First-principles data

crystal; space group; case; lab value; method; remark; result
Ga5BP6; Cm; -; -; r2SCAN meta-GGA; -; enthalpy of formation -0.44 eV per atom
monoclinic W2MoSi6; C2/m, monoclinic; uniaxial strain ∥ [100]: +1.5%, transverse dimensions constant; -; PET-OMat-S (machine-learned potential); -; "E(ε) − E(0) 4.242 meV per atom; uniaxial tensile stress (negative in compression) 6.514 GPa"
hexagonal SrAu2; P6/mmm, hexagonal; -0.5% equibiaxial strain in (0001); -; GGA-PBE; without LO-TO splitting; highest phonon wavenumber at q = 0 (without LO–TO splitting) 119 cm⁻¹
rhombohedral Cu3VSeS3; R3m, rhombohedral; +0.75% equibiaxial strain in (0001); -; r2SCAN meta-GGA; -; theoretical E_g (direct) 1.471 eV
orthorhombic CuGe2N3; Cmc2_1, orthorhombic; under biaxial strain of -2.4% in the (001) plane, other dimensions fixed; -; revPBE+D3(BJ); -; density of states within about 0.4 eV of the Fermi energy 0.031 states/eV per atom
tetragonal SrPd2As2; I4/mmm, tetragonal; under an applied pressure of 8 GPa; -; DFT-LDA; -; lowest zone-centre optic mode frequency (negative when imaginary) 54.81 cm⁻¹
rhombohedral Pb2SeTe; R-3m, rhombohedral; +2% equibiaxial strain in (0001); -; GGA-PBEsol; -; lowest zone-centre optic mode frequency (negative when imaginary) 29.91 cm⁻¹
trigonal Ta2NbMoP4; P3m1, trigonal; -; -; r2SCAN meta-GGA; -; atomic volume 15.5 Å³ per atom
cubic YPtBi; F-43m, cubic; uniaxial [111] strain of -1%; -; PET-MAD-S 1.6+D3(BJ) (machine-learned potential); without LO-TO splitting; highest phonon wavenumber at q = 0 (without LO–TO splitting) 164 cm⁻¹
trigonal Ge2SbInTe5; P3m1, trigonal; -; -; r²SCAN+rVV10+SOC; -; density of states within about 0.4 eV of the Fermi energy 0.246 states/eV per atom
orthorhombic HfCrN2; Pmm2, orthorhombic; -; -; GGA-PBE; -; "density of states within about 0.2 eV of the Fermi energy 0.244 states/eV per atom; mean Fermi speed 2.150 10⁵ m/s"
rhombohedral Li2TaSbO6; R-3, rhombohedral; -; -; CHGNet 0.3.0 (machine-learned potential); -; lowest zone-centre optic mode frequency (negative when imaginary) -101.7 cm⁻¹
beta-NiZn; Pm-3m, cubic; -; -; PET-OMat-S (machine-learned potential); without LO-TO splitting; highest phonon wavenumber at q = 0 (without LO–TO splitting) 238 cm⁻¹
L10 NiFe; -; +1% equibiaxial strain in (001); unstrained NiFe (alloy, Fm-3m): ordered moment 2.6 μB (for Fe, neutron diffuse scattering); r2SCAN meta-GGA; -; "density of states within about 0.2 eV of the Fermi energy 0.644 states/eV per atom; mean Fermi speed 4.715 10⁵ m/s; spin polarization near E_F -55.13 %; highest spin moment of any atom 2.934 μB; E(ε) − E(0) 1.035 meV per atom; half-trace of the in-plane stress tensor (compression negative) 2.113 GPa"
monoclinic TiHf2NbO8; P2, monoclinic; -; -; HSE06 hybrid DFT; -; magnetic moment per atom 0.08 μB per atom
orthorhombic EuIn2Al2; Imm2, orthorhombic; -; -; GGA-PBE; doubtful; "density of states within about 0.2 eV of the Fermi energy 0.414 states/eV per atom; spin polarization near E_F 33.69 %"
quartz (SiO2); P3_121, trigonal; +0.75% equibiaxial strain in (0001); unstrained SiO2 (P3221): highest zone-centre phonon 1157 cm⁻¹ (1.5 K, infrared reflectivity fit); Tersoff (force field); without LO-TO splitting; highest phonon wavenumber at q = 0 (without LO–TO splitting) 1224 cm⁻¹
monoclinic TiVO4; Pc, monoclinic; -; -; DFT-LDA; doubtful: it includes the strain energy of another functional's geometry; enthalpy of formation -3.03 eV per atom
PtSnWS6; P3m1; -; -; PET-OMat-S (machine-learned potential); doubtful: it includes the strain energy of another functional's geometry; enthalpy of formation -0.35 eV per atom
YSc2In3N6; C2/m; +1.5% biaxial strain in the (010) plane, other dimensions held; -; revTPSS; -; effective mass of electrons 0.19 m_e
TaNbCo6; P4/mmm; -; -; DFT-LDA; -; enthalpy of formation -0.31 eV per atom
rhombohedral YAlO3; R-3, rhombohedral; +1.5% equibiaxial strain in (0001); -; GGA-PBEsol; -; strain along the (0001) plane normal -1.097 %
trigonal HfSiC2; P3m1, trigonal; -; -; PW91; doubtful: it includes the strain energy of another functional's geometry; enthalpy of formation -0.14 eV per atom
monoclinic Mo3ReS5Se3; Pm, monoclinic; -; -; GFN1-xTB (tight binding); doubtful: it relaxed to a cell whose proportions differ from the given one's by over 8%; atomic volume 18.5 Å³ per atom
α-FeSO4; -; ferromagnetic order; FeSO4 (CrVO4 type, Cmcm): ordered moment 4.1 μB (for Fe); GGA-PBE; -; highest spin moment of any atom 3.325 μB
cubic Mo3Ag; Pm-3n, cubic; -; -; SCAN; -; density of states within about 0.2 eV of the Fermi energy 0.694 states/eV per atom
hexagonal FeRh2Ni; P-6m2, hexagonal; -; -; GGA-PBEsol; doubtful; "mass per unit volume 11.08 g/cm^3; mean distance to the closest neighbouring atom 2.509 Å; lattice constant a 2.615 Å; cell parameter along the c axis 8.107 Å; average nearest-neighbor distance at the 12-coordinate Rh site 2.571 Å"
InAlN2; P3m1; -; -; DFT-LDA; -; effective mass of electrons 0.16 m_e
tetragonal K3Cd2Cl7; I4/mmm, tetragonal; -; -; HSE06 hybrid DFT; -; theoretical E_g (direct) 4.257 eV
zinc blende CdO; -; +0.75% equibiaxial strain in (001); -; GGA-PBEsol; -; lowest zone-centre optic mode frequency (negative when imaginary) 328.2 cm⁻¹
rhombohedral Zn2HfSiO6; R3, rhombohedral; -; -; GGA-PBEsol; without LO-TO splitting; highest phonon wavenumber at q = 0 (without LO–TO splitting) 795 cm⁻¹
trigonal Fe2PdMn; P3m1, trigonal; -; -; PET-OMat-S (machine-learned potential); not the ground state; lowest zone-centre optic mode frequency (negative when imaginary) 83.00 cm⁻¹